Computed values

Within HSE06, negative charge carriers (e⁻) in xenotime-type holmium arsenate is found to have a Seebeck coefficient S at T = 900 K and doping concentration 1e+18 cm⁻³ of -533 μV K⁻¹, a Seebeck coefficient S at T = 900 K and doping concentration 1e+19 cm⁻³ of -336 μV K⁻¹ and a Seebeck coefficient S at T = 900 K and doping concentration 1e+20 cm⁻³ of -155 μV K⁻¹. Within r²SCAN, Bi4Ru6O19 in P1 is found to have a first-neighbor distance r(Ru–O) of 1.87 Å and a first-neighbor distance r(Bi–O) of 2.23 Å. Within r2SCAN+rVV10, Ga$_2$Te$_3$ (gallium(III) telluride) in I4$_1$md is found to have a first-neighbor distance r(Ga–Te) of 2.58 Å. Within HSE06 + SOC, rock-salt barium telluride is found to have an intrinsic carrier concentration n$_i$ at T = 900 K of 2.9e+14 cm⁻³. Sr$_3$CaSb$_2$S in Immm was studied in r2SCAN and r2SCAN+rVV10, where its ω$_{LO}$,max equals 407 cm⁻¹. tetragonal niobium oxyphosphate was studied in r²SCAN, where its directionally averaged high-frequency permittivity equals 3.80, its orientationally averaged static dielectric constant ε(0) equals 10.9, its mean polar optical phonon energy equals 94 meV and its average phonon energy ⟨ħω⟩ equals 61 meV. NiP$_2$O$_7$ in P2$_1$ (600 K) was studied in r2SCAN+U, where its κ$_L$ along a equals 3.4 W/m-K, its lattice thermal conductivity along the b axis equals 2.2 W/m-K and its lattice part of the thermal conductivity along c equals 2.6 W/m-K. alpha-hafnium tungstate was studied in r²SCAN, where its formation energy from the elements equals -2.68 eV atom⁻¹. MgCd$_3$Te$_4$ in P$\bar{4}$3m was studied in r2SCAN and r2SCAN+rVV10, where its ε$_{inf}$ equals 6.69, its ionic permittivity equals 2.79, its index of refraction equals 2.59, its Δn equals 0.000, its optical reflectivity at photon energies below E$_g$ equals 0.196 and its electronic polarizability equals 42.9 Å³ per formula unit. Within r²SCAN, PrSF in P4/nmm (600 K) is found to have a κ$_L$ of 2.7 W/m-K, an isotopically pure lattice thermal conductivity of 2.7 W/m-K, a lattice thermal conductivity at a grain size of 100 nm of 2.2 W/m-K, a phonon thermal diffusivity of 1.2 mm²/s, a heat capacity at constant volume (C$_v$) of 2.19 MJ/(m³ K) and a heat-capacity-weighted anharmonic phonon linewidth as a percentage of frequency of 4.4. Within r²SCAN, cubic spinel zinc gallate is found to have a temperature coefficient of the band gap at 300 K of -0.61 meV/K, a ΔE$_g$(ZPR) of -446 meV, a band gap renormalization at 300 K of -533 meV, a ΔE$_g$ (0 K → 300 K) of -87 meV and a directionally averaged high-frequency permittivity of 3.80. Measurements on it find an electronic permittivity of 3.78 (single crystal, infrared ellipsometry). In$_2$Zr$_3$OF$_{12}$ in R$\bar{3}$m was studied in r²SCAN, where its frequency of the strongest IR mode equals 434 cm⁻¹, its band strength A of the most intense IR absorption equals 1575 km/mol, its combined IR intensity of all vibrational modes equals 8224 km/mol and its ω$_{LO}$,max equals 674 cm⁻¹. CsGd2Ag3Te5 in Cmcm was studied in r2SCAN+rVV10, where its √⟨u_a²⟩ of Cs at 298 K equals 0.144 Å, its Cs rms displacement from equilibrium along b, ⟨u_b²⟩^(1/2), at 298 K equals 0.138 Å, its r.m.s. amplitude of thermal vibration of Cs along the c-axis at T = 298 K equals 0.136 Å, its √⟨u_a²⟩ of Ag at 298 K equals 0.143 Å, its Ag rms displacement from equilibrium along b, ⟨u_b²⟩^(1/2), at 298 K equals 0.146 Å and its r.m.s. amplitude of thermal vibration of Ag along the c-axis at T = 298 K equals 0.155 Å. CuS2 in Pnnm was studied in r²SCAN, where its ħω_p,a equals 5.6 eV, its plasma energy ħω_p in the b direction equals 4.4 eV and its plasma energy along the c axis equals 4.8 eV. Ag2BeSnTe4 in I-42m was studied in r2SCAN+rVV10 (remark: may be too low, without LO-TO splitting), where its high-frequency edge of the phonon DOS equals 456 cm⁻¹. Within r²SCAN, half-Heusler HfCoBi in F-43m (at 600 K) is found to have a median mean free path Λ of thermal energy carriers of 25 nm, a median group speed of heat-conducting phonon modes of 2.3 km/s and a median τ of heat-carrying phonons of 9.4 ps. Within r²SCAN, BeS (beryllium sulfide) in P6$_3$mc is found to have an ε$_{inf}$ of 4.95, an ionic permittivity of 2.11, an index of refraction of 2.22, a Δn of 0.004, an optical reflectivity at photon energies below E$_g$ of 0.144 and an electronic polarizability of 3.91 Å³ per formula unit. Within r²SCAN, Ca2BiSbO6 in R3 (at 600 K) is found to have a median mean free path Λ of thermal energy carriers of 18 nm, a median group speed of heat-conducting phonon modes of 2.7 km/s and a median τ of heat-carrying phonons of 5.2 ps. ZrSnF6 in P2/c was studied in r2SCAN+rVV10, where its average Zr vibrational frequency ω$_{av}$ equals 245 cm⁻¹, its average Sn vibrational frequency ω$_{av}$ equals 113 cm⁻¹ and its average F vibrational frequency ω$_{av}$ equals 286 cm⁻¹. Within r²SCAN, SrHg$_2$In$_2$ in I4/mmm is found to have a r.m.s. band velocity at the Fermi level of 0.98 ×10⁶ m/s, an electron–phonon coupling-weighted log-average phonon energy ħω_log of 5.8 meV, a ħω̄_2 of 8.2 meV, a λ⟨(ħω)²⟩ of 41 meV², an energy below which phonons contribute 50% of the EPC constant λ of 4.5 meV and a maximum phonon energy of 18 meV. CaMg5Bi4 in P-3m1 was studied in r2SCAN+rVV10, where its mean on-site interatomic force constant (IFC) for Ca equals 50 N/m, its mean on-site interatomic force constant (IFC) for Mg equals 57 N/m and its mean on-site interatomic force constant (IFC) for Bi equals 83 N/m. Within HSE06 + SOC, p-type conduction in Ba$_3$In(BO$_3$)$_3$ in R$\bar{3}$ (remark: The holes are so heavy that they may hop rather than move in bands, which the calculation assumes) is found to have a Seebeck coefficient S at T = 900 K and doping concentration 1e+18 cm⁻³ of 846 μV K⁻¹, a Seebeck coefficient S at T = 900 K and doping concentration 1e+19 cm⁻³ of 648 μV K⁻¹, a Seebeck coefficient S at T = 900 K and doping concentration 1e+20 cm⁻³ of 449 μV K⁻¹ and a Seebeck coefficient S at T = 900 K and doping concentration 1e+21 cm⁻³ of 248 μV K⁻¹. C$_8$HCsN$_4$O$_2$ in P$\bar{1}$ was studied in r2SCAN + SOC, where its thermopower of the undoped material at 900 K assuming DOS-proportional scattering equals 970 μV K⁻¹. Within r2SCAN + SOC, negative charge carriers (e⁻) in LaTiSbO$_6$ in P312 is found to have a Seebeck coefficient S at T = 300 K and doping concentration 1e+18 cm⁻³ of -524 μV K⁻¹, a Seebeck coefficient S at T = 300 K and doping concentration 1e+19 cm⁻³ of -328 μV K⁻¹, a Seebeck coefficient S at T = 300 K and doping concentration 1e+20 cm⁻³ of -150 μV K⁻¹ and a Seebeck coefficient S at T = 300 K and doping concentration 1e+21 cm⁻³ of -44 μV K⁻¹. La3YSc4O12 in Pm was studied in r²SCAN, where its √⟨u_a²⟩ of La at 298 K equals 0.072 Å, its La rms displacement from equilibrium along b, ⟨u_b²⟩^(1/2), at 298 K equals 0.072 Å, its r.m.s. amplitude of thermal vibration of La along the c-axis at T = 298 K equals 0.071 Å, its √⟨u_a²⟩ of Y at 298 K equals 0.074 Å, its Y rms displacement from equilibrium along b, ⟨u_b²⟩^(1/2), at 298 K equals 0.086 Å and its r.m.s. amplitude of thermal vibration of Y along the c-axis at T = 298 K equals 0.067 Å. Within r²SCAN, Lu$_3$(SeO$_3$)$_4$F in P6$_3$ (300 K) is found to have a median mean free path Λ of thermal energy carriers of 18 nm, a median group speed of heat-conducting phonon modes of 1.9 km/s and a median τ of heat-carrying phonons of 9.0 ps. Negative charge carriers (e⁻) in LaYO$_3$ (lanthanum yttrium oxide) in Ibca was studied in r2SCAN + SOC, where its Seebeck coefficient S at T = 600 K and doping concentration 1e+18 cm⁻³ equals -532 μV K⁻¹, its Seebeck coefficient S at T = 600 K and doping concentration 1e+19 cm⁻³ equals -336 μV K⁻¹, its Seebeck coefficient S at T = 600 K and doping concentration 1e+20 cm⁻³ equals -158 μV K⁻¹ and its Seebeck coefficient S at T = 600 K and doping concentration 1e+21 cm⁻³ equals -55 μV K⁻¹. Within r²SCAN, ordered Mg$_{0.5}$Cd$_{0.5}$Ag in Fm$\bar{3}$m is found to have a free-carrier plasma frequency of 8.7 eV, a r.m.s. band velocity at the Fermi level of 1.44 ×10⁶ m/s, a density of states at the Fermi level for both spins of 0.26 per eV per atom, an Eliashberg coupling constant λ of 0.29, a transport electron-phonon coupling constant of 0.30 and a median phonon energy weighted by α_tr²F(ω)/ω of 8.3 meV. Within PBEsol, YRu$_4$B$_4$ in I4$_1$/acd is found to have a resistivity at 300 K with current parallel to a of 130 μΩ·cm and a resistivity ρ$_c$ at T = 300 K of 200 μΩ·cm. Within r2SCAN + SOC, negative charge carriers (e⁻) in Zn$_3$TeS$_2$ in Cc is found to have a Seebeck coefficient S at T = 300 K and doping concentration 1e+18 cm⁻³ of -265 μV K⁻¹, a Seebeck coefficient S at T = 300 K and doping concentration 1e+19 cm⁻³ of -101 μV K⁻¹ and a Seebeck coefficient S at T = 300 K and doping concentration 1e+20 cm⁻³ of -27 μV K⁻¹. Within r2SCAN+rVV10 and r2SCAN, Sr4GeTe5 in I4 is found to have a hole Fröhlich coupling constant of 3.19, an E$_b$ (hole polaron) of 48 meV, a m* (hole polaron) of 1.6 m_e and an average energy of the polar longitudinal-optic modes of 14 meV. Within r²SCAN, Zr$_3$NiO in Cmcm (600 K) is found to have a median mean free path Λ of thermal energy carriers of 18 nm, a median group speed of heat-conducting phonon modes of 2.9 km/s and a median τ of heat-carrying phonons of 5.4 ps.